Calculated properties

Cs2MnFeS4 in Imm2, -3% biaxial strain in the (001) plane
functional: PET-OMat-S (machine-learned potential)
remark: not the ground state
mean atomic volume: 28 A^3/atom

Ta6O13 in C2/m, monoclinic, +1.6% (001) biaxial strain
functional: PBE
mean atomic volume: 14 A^3/atom

FeB-type TiSi in Pnma, orthorhombic, +2% (100) biaxial strain
functional: PBEsol
mean atomic volume: 15 A^3/atom

Zr2SiGeO8 in Pmmm
functional: PBEsol
mean atomic volume: 11 A^3/atom

BaCaNb2O6 in Amm2, orthorhombic
functional: SevenNet-0 (machine-learned potential)
mean atomic volume: 14 A^3/atom

PtPdSi2 in Pmn2_1, orthorhombic
functional: LDA
mean atomic volume: 15 A^3/atom

Pb2SiSe4 in P2_1/c, monoclinic, uniaxial strain ε = +2% along [001]
functional: MACE-MPA-0 (machine-learned potential)
mean atomic volume: 31 A^3/atom
observed: unstrained Pb2SiSe4 (P21/c): volume 27.97 Å³/atom (diffraction)

CoNi4Si10 in Immm, orthorhombic, uniaxial strain ε = +2% along [001]
functional: PW91
mean atomic volume: 14 A^3/atom

HfTaN in Pmn2_1, orthorhombic, 42% unlike-species pairs, Pmn21 ordering
functional: r2SCAN
mean atomic volume: 14 A^3/atom

CuSn3O4 in P4mm, tetragonal
functional: vdW-DF-cx
mean atomic volume: 16 A^3/atom

MgSnO2 in P4mm, tetragonal
functional: MACE-MPA-0+D3(BJ) (machine-learned potential)
mean atomic volume: 17 A^3/atom

Cd2TiGeO6 in R3, +2% biaxial strain in the (0001) plane
functional: AM05
mean atomic volume: 12 A^3/atom

LiIn2Sn in Fm-3m
functional: BLYP
mean atomic volume: 29 A^3/atom

ordered Hf0.2Zr0.8N in Immm, orthorhombic, under an applied pressure of 4 GPa
functional: SevenNet-l3i5 (machine-learned potential)
mean atomic volume: 12 A^3/atom

H3Cu2O3Br in R-3m
functional: SevenNet-l3i5 (machine-learned potential)
mean atomic volume: 11 A^3/atom

Nb4N5 in I4/m, tetragonal, -1.5% (100) biaxial strain
functional: PBE
mean atomic volume: 11 A^3/atom
observed: unstrained Nb4N5 (I4/m): volume 11.28 Å³/atom (diffraction)

ordered Si2.5Ge0.5N4 in Pm, monoclinic, -3% (001) biaxial strain
functional: PBE
mean atomic volume: 11 A^3/atom

SnAs2S2Te2 in I-4m2, tetragonal
functional: PBE
mean atomic volume: 26 A^3/atom

CuSnO2 in P4mm, tetragonal, uniaxial strain ε = -1.5% along [100]
functional: PBE+D3(BJ)
mean atomic volume: 15 A^3/atom

Al2YLuO6 in Pm, monoclinic
functional: PBE
mean atomic volume: 12 A^3/atom

Cd4SSe2Te in P3m1, trigonal, +1.5% (0001) biaxial strain
functional: PET-OMat-S (machine-learned potential)
mean atomic volume: 31 A^3/atom

ordered SnTe0.5S0.5 in P4/mmm, tetragonal
functional: LDA
mean atomic volume: 27 A^3/atom

Li4TaCo3O8 in R-3m, rhombohedral, uniaxial strain ε = -4.5% along [0001]
functional: PBEsol
mean atomic volume: 9 A^3/atom

Si
functional: GFN1-xTB (tight binding)
mean atomic volume: 22 A^3/atom
observed: volume 20.02 Å³/atom (diffraction)